Computed values

LAK gives hexagonal HoMnO3 (space group P6_3cm, #185) a C33 of 323 GPa, a C44 of 102 GPa and a C66 of 60.5 GPa.
GGA-PBEsol gives BiCu3O2(SeO3)2Cl (space group Pmmn, #59) a calculated VBM–CBM gap of 0.54 eV.
Experiment gives MgTe2O5 (Pbcn) a static permittivity of 10.5 (ceramic, at 5.3 GHz). r2SCANh predicts that MgTe2O5 (space group Pbcn, #60) has a static k value of 14.2.
QSGW predicts that Ca2Ge (space group Pnma) (on the r2SCAN structure) has a calculated VBM–CBM gap of 1.03 eV.
r2SCANh gives K2CuGa3Se6 (space group C2/c, #15) a calculated lowest direct bandgap of 2.28 eV.
Experimentally, ZrRh3 (Pm-3m) has a = 3.926 Å (Cu3Au type). HSE gives L12 ZrRh3 (space group Pm-3m, #221) a cell parameter a of 3.910 angstrom.
As measured, Tl2Hg3S4 (C2/c) has an optical gap of 2.05 eV (at an unstated temperature). G0W0 from PBE predicts that Tl2Hg3S4 (space group C2/c, #15) (structure from r2SCAN with the rVV10 vdW correction) has a calculated VBM–CBM gap of 2.26 eV.
As measured, Cu2CdSiS4 (Pmn21) has a = 7.609, b = 6.481, c = 6.249 Å (single crystal, 296 K, single-crystal XRD, on the paper's own axes). SCAN gives Cu2CdSiS4 (space group Pmn2_1, #31) a cell parameter a of 7.591 angstrom, a b-axis lattice constant of 6.427 angstrom and a unit-cell edge length c of 6.224 angstrom.
RPBE predicts that BiVO2(SeO3)2 (space group P2_1/c, #14) (remark: it relaxed far from the starting structure) has a cell parameter a of 7.527 angstrom, a b-axis lattice constant of 9.102 angstrom, a unit-cell edge length c of 29.457 angstrom and a beta of 88.93 deg.
r2SCAN+D3 predicts that wurtzite-derived Zn2PN3 has a formation enthalpy of -0.59 eV/atom.
In experiments on Mg2Sn (Fm-3m), the shear modulus is 34.2 GPa (single crystal, isotropic average of measured single-crystal elastic constants), the C11 is 82.4 GPa (sound velocities) and the C12 is 20.8 GPa. GGA-PBE gives antifluorite Mg2Sn a shear modulus (isotropic average) of 27.9 GPa, an isotropic Young's modulus of 68.2 GPa, an aggregate Poisson's ratio of 0.221, a C11 of 71.9 GPa, a C12 of 25.2 GPa and a C13 of 25.2 GPa.
In the lab, TiNi3 (P63/mmc) shows a formation enthalpy of -169 kJ/mol (by direct synthesis calorimetry). rev-vdW-DF2 gives eta-TiNi3 (space group P6_3/mmc, #194) a formation enthalpy of -0.51 eV/atom.